At the DSH level, baddeleyite-type NbNO (P21/c) shows a calculated band-gap energy of 2.91 eV. Measurements on NbNO (P21/c) find an optical gap of 2.1 eV (at an unstated temperature, on a film). At the HSE06 level, TaHfWMo (P4mm) (remark: without LO-TO splitting) shows a highest-frequency Γ mode without LO–TO splitting of 208 cm-1. According to PET-OMat-S (machine-learned potential), YLaAl4 (F-43m) (on the lattice of YScAl4) (remark: without LO-TO splitting) has a highest-frequency Γ mode without LO–TO splitting of 418 cm-1. At the PET-OMAD-S (machine-learned potential) level, Zn2HgAsI3 (Pm) shows a lowest optical-branch frequency at the BZ center (negative for an imaginary mode) of 24.34 cm-1. At the r2SCAN level, ordered PbS0.8Se0.2 (R3m) (on the lattice of Hg5S4Se) (remark: without LO-TO splitting) shows a highest-frequency Γ mode without LO–TO splitting of 300 cm-1. According to PET-MAD-S 1.6 (machine-learned potential), ZrSc2Pt3Pd3In3 (Imm2) (+1% biaxial strain in the (100) plane) has a lowest optical-branch frequency at the BZ center (negative for an imaginary mode) of -30.13 cm-1. According to r2SCAN, AlBPSb (P3m1) (+2% biaxial strain in the (0001) plane, other dimensions held) has an elastic strain energy of 11.01 meV atom⁻¹ and a mean in-plane stress σ∥ (positive = tensile) of 4.357 GPa. At the CAM-B3LYP level, Al3NPAs (P3m1) (+2% uniaxial strain along [1-100]) shows a calculated smallest valence-to-conduction band gap at the same k-point of 2.899 eV, an elastic strain energy of 1.465 meV atom⁻¹ and a tension-positive uniaxial stress of 0.024 GPa.